{"formula": "W3NbSe5Te3", "sg": "P3m1, #156", "case": "-1.5% [0001] uniaxial strain", "xc": "r²SCAN+SOC", "computed E_gap [eV]": 0.00}
{"formula": "CoPtO2", "sg": "R-3m, #166", "case": "[1-100], [0001] shear strain component = +3.38%", "xc": "HSE06", "computed E_gap [eV]": 0.00, "experiment": "unstrained CoPtO2 (delafossite 3R, R-3m): band gap = 0 eV (metallic, no gap)"}
{"formula": "PbSn3Te4", "sg": "Pm-3m, #221", "xc": "HSE06", "computed E_gap [eV]": 0.25}
{"formula": "C20H14S2", "sg": "P21/c", "case": "at 2 GPa", "xc": "PBEsol+D3(BJ)", "computed E_gap [eV]": 0.97}
{"formula": "Ni2GaS3", "sg": "Cm", "case": "Imm2 order", "xc": "r²SCAN-L", "computed E_gap [eV]": 0.00}
{"formula": "PtSnWS6", "sg": "P3m1, #156", "xc": "TASK", "computed E_gap [eV]": 0.00}
{"formula": "F", "sg": "Cmce, #64", "case": "at 8 gigapascals", "xc": "rVV10", "computed E_gap [eV]": 2.33}
{"formula": "CrLiRb2H6", "sg": "P-3m1, #164", "xc": "CAM-B3LYP", "computed E_gap [eV]": 8.16}
{"formula": "C6H11AuCl2S3", "sg": "P212121, #19", "case": "-1% [001] uniaxial strain", "xc": "r²SCAN+D3(BJ)", "computed E_gap [eV]": 3.54}
{"formula": "Sc4PAsBi2", "sg": "P2/m", "case": "-3% biaxial strain in the (010) plane", "xc": "HSE06", "computed E_gap [eV]": 0.00}
{"formula": "Ga3PAs2", "sg": "I-4m2, #119", "xc": "PBEsol", "computed E_gap [eV]": 0.84}
{"formula": "Au3Mo4O12", "sg": "Im-3, #204", "case": "+2% equibiaxial strain in (001)", "xc": "HSE06", "computed E_gap [eV]": 0.00}
{"formula": "ordered ScAgTe1.75Se0.25", "sg": "R3m, #160", "case": "with the lattice vectors of Sc4In4Te7Se", "xc": "HSE06", "computed E_gap [eV]": 0.97}
{"formula": "Ni15CoFe4", "sg": "P4/mmm, #123", "case": "at 6 gigapascals", "xc": "HSE06", "computed E_gap [eV]": 0.00}
{"formula": "ordered Mg0.25Cd0.75NbBi", "sg": "Amm2, #38", "case": "with the lattice vectors of MgCd3Hf4Bi4", "xc": "PBEsol", "computed E_gap [eV]": 0.00}
{"formula": "Pd6NiBi", "sg": "P4/mmm", "case": "-1% uniaxial strain along [001]", "xc": "HSE06", "computed E_gap [eV]": 0.00}
{"formula": "ordered Ba0.5Sr0.5TiSn2O6", "sg": "I4mm, #107", "case": "-2% equibiaxial strain in (001)", "xc": "GW (G0W0@HSE06)", "computed E_gap [eV]": 3.02}
{"formula": "antiperovskite Co4N", "case": "at 16 gigapascals", "xc": "vdW-DF2", "computed E_gap [eV]": 0.00}
{"formula": "CdPb3Se4", "sg": "P4/mmm, #123", "case": "P4mm ordering", "xc": "HSE06", "computed E_gap [eV]": 0.38}
{"formula": "PdIrSi2", "sg": "P4mm", "xc": "HSE06", "computed E_gap [eV]": 0.00}
{"formula": "VBSbO", "sg": "P4/nmm, #129", "case": "with the lattice vectors of VBAsO", "xc": "HSE06", "computed E_gap [eV]": 0.00}
{"formula": "ordered MoS0.25Se1.5Te0.25", "sg": "Cm, #8", "xc": "PBEsol+DMFT", "computed E_gap [eV]": 0.72}
{"formula": "RuO4", "sg": "C2/c, #15", "case": "at 2 gigapascals", "xc": "HSE06+D3", "computed E_gap [eV]": 3.70}
{"formula": "C7H8S", "sg": "P21", "xc": "HSE06+D3", "computed E_gap [eV]": 4.82}
{"formula": "RbReO4", "sg": "I41/a", "case": "+3% biaxial strain in the (100) plane, other dimensions held", "xc": "PBEsol0", "computed E_gap [eV]": 6.47}
{"formula": "double perovskite NbYBa2O6", "xc": "GW (G0W0@PBE)", "computed E_gap [eV]": 4.49, "experiment": "band gap = 3.8 eV (powder, diffuse reflectance)"}
{"formula": "TiO2", "sg": "P42/mnm, #136", "case": "with the lattice vectors of NbO2", "xc": "optB86b-vdW", "computed E_gap [eV]": 2.04, "experiment": "unstrained TiO2 (rutile, P42/mnm): band gap = 3.05 eV (298 K)"}
{"formula": "SiH3F2NOS", "sg": "P-1, #2", "case": "at 0.5 gigapascals", "xc": "HISS+SOC", "computed E_gap [eV]": 7.97}
{"formula": "Sc2InGa2N5", "sg": "P-1", "xc": "HSE06", "computed E_gap [eV]": 2.98}
{"formula": "IrW4MoTa6", "sg": "Imm2, #44", "xc": "HISS", "computed E_gap [eV]": 0.00}
{"formula": "GeBiTe3", "sg": "R-3, #148", "xc": "HSE06+D3(BJ)", "computed E_gap [eV]": 0.63}
{"formula": "hexagonal close-packed Ru", "case": "[11-20] axis strained by +1.5%, remaining dimensions unchanged", "xc": "LDA", "computed E_gap [eV]": 0.00, "experiment": "unstrained Ru (P63/mmc): band gap = 0 eV (a metal, no gap)"}